Calculated properties

According to r2SCAN, BaZnOS (Cmcm) (-1% uniaxial strain along [100]) has a volume of 19.4 Å³/atom. When unstrained BaZnOS (Cmcm) is measured, the volume is 19.47 Å³/atom (240 K, diffraction).

At the SevenNet-0 (machine-learned potential) level, ZnSbAsO (P4/nmm) (at 3 GPa) shows a volume of 17.4 Å³/atom.

At the SevenNet-0 (machine-learned potential) level, HfZrMoN3 (P3m1, No. 156) shows a volume of 11.4 Å³/atom.

At the Stillinger-Weber (force field) level, Cd3HgTe4 (Pm) (-3% uniaxial strain along [010]) shows an energy relative to the unstrained cell of 5.045 meV/atom and a uniaxial stress, positive in tension of -1.571 GPa.

At the GW (G₀W₀@PBE) level, TiPdSn (F-43m, No. 216) (on the lattice of HfPdSn) shows a calculated band gap of 0.53 eV.

At the PBEsol level, CuAu-type InGaP2 shows a volume of 22.6 Å³/atom.

At the PBE level, SnPbGe2 (Pmn2_1, No. 31) shows a volume of 31.9 Å³/atom.

At the PBEsol level, TiTa2Nb2N5 (R-3m) shows an energy of formation of -1.32 eV/atom.

According to PBEsol, EuGeN2 (P3m1) has a volume of 15.4 Å³/atom.

According to GLLB-SC, Li2GeTeO6 (R3) (-1.5% biaxial strain in the (11-20) plane, other dimensions held) (remark: doubtful) has a hole mass (harmonic mean over directions) of 2.381 m_e.

At the PET-OMAD-S (machine-learned potential) level, TiSnS4 (I-4, No. 82) (-1.5% uniaxial strain along [001]) shows a volume of 25.8 Å³/atom.

According to PBEsol, Be2YN2Cl (P-6m2, No. 187) (-1.6% biaxial strain in the (0001) plane) has a mean electron mass of 0.97 m_e.

According to BLYP, a sheet of PbBr2 has an electron affinity of 3.94 eV.

According to PBE0@PBE, a two-dimensional crystal of BiSb3S6 has a calculated smallest direct gap of 2.546 eV.

According to PBE, ScAlN2 (R-3m, No. 166) has a hole mass (harmonic mean over directions) of 0.446 m_e.

At the RPBE level, WZ GaAs (+1.5% biaxial strain in the (0001) plane, other dimensions held) (remark: without LO-TO splitting) shows a top optical phonon of 235 cm-1. In experiments on GaAs (P63mc), the highest zone-centre phonon is 267 cm⁻¹ (nanostructure, Raman scattering at room temperature).

At the PBE level, a two-dimensional crystal of GeSSe (+2.4% uniaxial strain in its plane, at right angles to a shortest lattice vector, other dimensions held) shows a mean distance to the nearest neighbour of 2.494 Å, a height between the outermost atoms of 2.888 Å, a shortest distance from Se to its first shell of neighbours of 2.556 Å and a longest distance from Se to its first shell of neighbours of 2.585 Å.

At the LDA level, HfZrVN3 (P3m1, No. 156) (-2.4% biaxial strain in the (0001) plane) (remark: doubtful) shows a density of states within about 0.2 eV of the Fermi level of 0.474 states/eV per atom.

At the PET-OMat-S (machine-learned potential) level, Cd5ZnS3Se3 (P3m1, No. 156) (-1% biaxial strain in the (0001) plane) shows a volume of 26.6 Å³/atom.

At the PBE+D4 level, NaCuGaS3 (Imm2, No. 44) (on the lattice of NaCuInS3) shows a calculated band gap of 0.00 eV.

At the PET-OMAD-S (machine-learned potential) level, Hg11Ga4P4Cl16 (C2/m, No. 12) shows a volume of 29.5 Å³/atom. In experiments on Hg11Ga4P4Cl16 (C2/m), the volume is 29.07 Å³/atom (293 K, diffraction).

According to SCAN, cubic Li3Bi has a calculated smallest direct gap of 0.962 eV.

According to SevenNet-l3i5 (machine-learned potential), filled skutterudite NaFe4Sb12 (+3% biaxial strain in the (001) plane) has a volume of 23.9 Å³/atom.

According to GFN1-xTB (tight binding), CoNiSi2 (P4/mmm, No. 123) (-1.2% biaxial strain in the (100) plane) has a volume of 11.7 Å³/atom.

According to r2SCAN, AlPS4 (P-42c) (+3% biaxial strain in the (001) plane) has a calculated band gap of 2.81 eV.

At the PBE level, Os2MgZn4Ga (R-3m) shows a density of states within about 0.2 eV of the Fermi level of 0.399 states/eV per atom.

At the PBEsol level, Na6ZnSb2 (C2/m, No. 12) shows a mean distance from the Sb site to its first shell of neighbours of 2.642 Å.

At the SCAN level, Hf3TaFe8 (P3m1) shows a density of states within about 0.4 eV of the Fermi level of 0.630 states/eV per atom, a spin polarisation near the Fermi level of -6.76 % and a largest spin moment on one atom of 2.394 μB. In experiments on Hf3TaFe8 (P63/mmc), the ordered moment is 1.02 μB (for Fe, 2 K, neutron powder diffraction).

According to PW91, BaPbZr2O6 (Pmm2, No. 25) (remark: doubtful) has a mean electron mass of 0.66 m_e.

According to PBE, Li5Nb4O8 (F-43m) (on the lattice of Li5V4O8) (remark: doubtful: a control may not isolate what it is meant to, or may not be quite as described) has a mean distance to the nearest neighbour of 1.916 Å and a mean distance from the Nb site to its 6 nearest neighbours of 2.159 Å.

According to PBE, CdMnS2 (Cm, No. 8) (+1.2% uniaxial strain along [100]) (remark: doubtful) has a hole mass (harmonic mean over directions) of 0.871 m_e.

According to HSE06@PBE, TlSe-type TlInS2 (I4/mcm) (+1.5% shear strain between [001] and [100]) has a calculated smallest direct gap of 1.422 eV. Measurements on unstrained TlInS2 (monoclinic layered, C2/c) find a smallest direct gap of 2.28 eV (300 K, optical measurements).